Calculated properties

Formula, Space group, System, expt., Theory, Remark, Volume [Å³/atom]
K4Ca4AsP3, Pmm2, -, -, DFT (PBEsol), -, 31
C2N2Se, Pbca, -, volume = 20.38 Å³/atom (diffraction), rVV10, -, 18
Hf5Zn3, P4/mmm, -, -, MACE-MPA-0 (machine-learned potential), -, 19
Hf2Ni2AlAs, I-42d, uniaxial strain ∥ [001]: +2%, -, DFT (PBEsol), -, 17
TiAg6Al5, Cmmm, -, -, DFT (PBEsol), -, 16
Cs3SF, Pm-3m, -, -, DFT-LDA, -, 31
La2Cu2AlInGa4, Pmm2, +1.5% (100) biaxial strain, -, mBEEF, doubtful: the cell isn't fully relaxed, 20
Na5InF8, C2/m, -, -, HSE06 hybrid DFT, -, 15
1T-VS2, -, -0.5% (10-10) biaxial strain, -, r2SCAN+D3(BJ), -, 17
IrAu7, Fm-3m, -, -, MACE-MPA-0 (machine-learned potential), -, 17
Sr4Ag6AlGa, Fmm2, -, -, PET-OMAD-S (machine-learned potential), -, 25
HfZrZn12In2, I4/mmm, -, -, HSE06 hybrid DFT, -, 17